Calculated properties

Crystal, Space group, Case, Method, Remark, Result, lab value
La6LuScO2, #225, -1% biaxial strain in the (001) plane, HSE, -, calculated band gap 0.00 eV, -
BeCd3Se4, #215, -, r²SCAN, -, calculated band gap 1.63 eV, -
SnB2O3Cl2, P31m, -, r²SCAN+rVV10, -, mean atomic volume 13.0 Å3/atom, -
4H-zinc sulfide, #186, +1% uniaxial strain along [0001], HSE, -, mean atomic volume 20.2 Å3/atom, "unstrained ZnS (4-layer polytype, P63mc): volume = 19.81 Å³/atom (diffraction)"
Nb4Se3S, #187, at 15 GPa, vdW-DF-cx, "doubtful: the average over energy may be far from the value at the Fermi level itself, and can even change the other way", density of states within about 0.2 eV of the Fermi energy 0.506 states/eV per atom, -
Mg2Co3Ga, #166, -, HSE, doubtful, bulk modulus B_0 90 GPa, -
VMo2CrO6, #146, -, HSE, -, E_form -1.68 eV atom⁻¹, -
Ga7P3As3Sb, #160, +2.4% uniaxial strain along [0001], MACE-MPA-0 (machine-learned potential), without LO-TO splitting, highest optical phonon frequency at Γ 343 1/cm, -
K2RbNbO4, #82, -, GGA-PBEsol, -, Voigt–Reuss–Hill shear modulus 10.21 GPa; Young's modulus (Voigt–Reuss–Hill average) 27.78 GPa; elastic stiffness constant C11 42.68 GPa; elastic stiffness constant C12 25.81 GPa; elastic stiffness constant C13 28.92 GPa, -
PbPO2Br, #107, -, TASK, -, CBM effective mass 0.77 m0, -
Pd3Se2, #155, -, HSE03, -, density of states within about 0.2 eV of the Fermi energy 0.323 states/eV per atom, -
YLuPBiO8, I-4m2, -, r²SCAN+D3(BJ), -, CBM effective mass 0.64 m0, -
MgScPtRh, #216, -, LDA, -, isotropic Poisson ratio (VRH) 0.377, -
TaSi, #109, -, GGA-PBEsol, -, density of states within about 0.2 eV of the Fermi energy 0.827 states/eV per atom; average electron speed at the Fermi level 2.466 10⁵ m/s, -
Ru2Rh2Co, #71, -, LDA, -, density of states within about 0.2 eV of the Fermi energy 1.229 states/eV per atom; near-E_F spin polarization 3.11 %; max. atomic spin moment m_s 0.613 μ_B, -
AlBN2, R3m, at 3 GPa, PBEsol on HSE06 bands + SOC, -, "300 K electron mobility averaged over x, y and z 284.1 cm² V⁻¹ s⁻¹; electron mobility (⊥ c, 300 K) 235.4 cm² V⁻¹ s⁻¹; mobility of electrons parallel to the c axis at room temperature 381.4 cm² V⁻¹ s⁻¹; orientation-averaged mobility of holes at room temperature 42.15 cm² V⁻¹ s⁻¹; basal-plane hole mobility at room temperature 57.01 cm² V⁻¹ s⁻¹; c-axis hole mobility at room temperature 12.44 cm² V⁻¹ s⁻¹", -